At the r2SCAN+rVV10 level, 2H-chromium diselenide (+1% (0001) biaxial strain) (remark: without LO-TO splitting) shows a highest-frequency Γ mode without LO–TO splitting of 403 1/cm.
According to LDA, gallium antimonide (ε_[111] = +1.5%, uniaxial) (remark: without LO-TO splitting) has a highest-frequency Γ mode without LO–TO splitting of 226 1/cm. When GaSb (F-43m) is measured, the highest zone-centre phonon is 226 cm⁻¹ (by Raman scattering, on a bulk sample).
According to LAK, WMo (Cmmm) (+1.5% uniaxial strain along [001]) (remark: without LO-TO splitting) has a highest-frequency Γ mode without LO–TO splitting of 225 1/cm.
At the SevenNet-l3i5 (machine-learned potential) level, SrCaZr2O6 (Pmm2) (remark: without LO-TO splitting) shows a highest-frequency Γ mode without LO–TO splitting of 728 1/cm.
At the PET-OMat-S (machine-learned potential) level, SrScGa8 (C2/m) (remark: without LO-TO splitting) shows a highest-frequency Γ mode without LO–TO splitting of 237 1/cm.
At the LDA level, tetragonal BTO (No. 99) (+1.5% (100) biaxial strain) (remark: without LO-TO splitting) shows a highest-frequency Γ mode without LO–TO splitting of 521 1/cm. Experiment gives unstrained BaTiO3 (P4mm) a highest zone-centre phonon of 519 cm⁻¹ (polycrystal, Raman).
According to SCAN, rock-salt GeS (Fm-3m) (at 15 GPa) (remark: without LO-TO splitting) has a highest-frequency Γ mode without LO–TO splitting of 53 1/cm.
At the PBEsol level, 1T-titanium ditelluride (remark: without LO-TO splitting) shows a highest-frequency Γ mode without LO–TO splitting of 277 1/cm.
According to PET-MAD-S 1.6 (machine-learned potential), Cu1 N2 Na1 Sn1 (No. 115) (remark: without LO-TO splitting) has a highest-frequency Γ mode without LO–TO splitting of 459 1/cm.
According to PBEsol, CdHgSeTe (P3m1) (remark: without LO-TO splitting) has a highest-frequency Γ mode without LO–TO splitting of 175 1/cm.
According to PBEsol, HZO (No. 115) (remark: without LO-TO splitting) has a highest-frequency Γ mode without LO–TO splitting of 656 1/cm.
According to GFN1-xTB (tight binding), hcp copper (-1% (0001) biaxial strain) (remark: without LO-TO splitting) has a highest-frequency Γ mode without LO–TO splitting of 144 1/cm.
At the MACE-MPA-0 (machine-learned potential) level, Al6 As3 N1 P2 (No. 157) (remark: without LO-TO splitting) shows a highest-frequency Γ mode without LO–TO splitting of 531 1/cm.
At the MACE-MPA-0 (machine-learned potential) level, C1 O2 Ti2 (No. 119) (remark: without LO-TO splitting) shows a highest-frequency Γ mode without LO–TO splitting of 651 1/cm.
According to PET-OMat-S (machine-learned potential), N5 Zr8 (No. 115) (remark: without LO-TO splitting) has a highest-frequency Γ mode without LO–TO splitting of 528 1/cm.
At the PET-OMat-S (machine-learned potential) level, In2 Ni1 O4 (No. 139) (remark: without LO-TO splitting) shows a highest-frequency Γ mode without LO–TO splitting of 724 1/cm.
According to PET-OMat-S (machine-learned potential), Al2 Co1 Mn1 Pt4 (No. 166) (remark: without LO-TO splitting) has a highest-frequency Γ mode without LO–TO splitting of 261 1/cm.
According to PBE, KNaSbNbO6 (F-43m) (+1.5% biaxial strain in the (110) plane) (remark: without LO-TO splitting) has a highest-frequency Γ mode without LO–TO splitting of 820 1/cm.
According to revPBE, Br6 Cs2 Pb1 V1 (No. 225) (remark: without LO-TO splitting) has a highest-frequency Γ mode without LO–TO splitting of 173 1/cm.
At the PBEsol level, fluorite-type cobalt disilicide (remark: without LO-TO splitting) shows a highest-frequency Γ mode without LO–TO splitting of 344 1/cm.
At the PET-OMAD-S (machine-learned potential) level, Sc5GaN6 (C2/m) (remark: without LO-TO splitting) shows a highest-frequency Γ mode without LO–TO splitting of 673 1/cm.
According to MACE-MPA-0 (machine-learned potential), O1 Se1 Ta1 (No. 65) (remark: without LO-TO splitting) has a highest-frequency Γ mode without LO–TO splitting of 543 1/cm.
At the SevenNet-l3i5 (machine-learned potential) level, B2 N3 Sb1 (No. 36) (remark: without LO-TO splitting) shows a highest-frequency Γ mode without LO–TO splitting of 997 1/cm.
At the GFN1-xTB (tight binding) level, Al1 As4 Ga3 (No. 38) (shear strain of +4.5% between the [100] and [010] directions) (remark: without LO-TO splitting) shows a highest-frequency Γ mode without LO–TO splitting of 317 1/cm.
At the GFN1-xTB (tight binding) level, C1 N2 V3 (No. 12) (remark: without LO-TO splitting) shows a highest-frequency Γ mode without LO–TO splitting of 511 1/cm.
At the PBE+D3(BJ) level, Mo1 S2 Te2 W1 (No. 187) (at p = 4 GPa) (remark: without LO-TO splitting) shows a highest-frequency Γ mode without LO–TO splitting of 414 1/cm.
At the PET-MAD-S 1.6 (machine-learned potential) level, rock-salt PbTe (Fm-3m) (remark: without LO-TO splitting) shows a highest-frequency Γ mode without LO–TO splitting of 35 1/cm. In experiments on it, the highest zone-centre phonon is 31.46 cm⁻¹ (rocksalt, 296 K, inelastic neutron scattering).
At the PBEsol level, ZnSiN2 (R-3m) (remark: without LO-TO splitting) shows a highest-frequency Γ mode without LO–TO splitting of 722 1/cm.
At the r2SCAN+D4 level, Ga3 In1 Se3 Te1 (No. 156) (at p = 6 GPa) (remark: without LO-TO splitting) shows a highest-frequency Γ mode without LO–TO splitting of 323 1/cm.
According to PET-OMat-S (machine-learned potential), zinc-blende ZnO ((110)-plane biaxial strain: -4.5%, cell clamped out of plane) (remark: without LO-TO splitting) has a highest-frequency Γ mode without LO–TO splitting of 450 1/cm. Measurements on ZnO (P63mc) find a highest zone-centre phonon of 552 cm⁻¹ (the silent B1 mode, at 10 K, by inelastic neutron scattering, on a single crystal).
According to MACE-MPA-0 (machine-learned potential), Co2 Ga9 K1 (No. 191) (remark: without LO-TO splitting) has a highest-frequency Γ mode without LO–TO splitting of 301 1/cm.
According to rigid-ion Morse (force field), magnesium metasilicate (No. 12) (ε_[010] = +1.5%, uniaxial) (remark: without LO-TO splitting) has a highest-frequency Γ mode without LO–TO splitting of 919 1/cm. As measured, unstrained MgSiO3 (R-3) has a highest zone-centre phonon of 802 cm⁻¹ (powder, 293 K, Raman spectroscopy).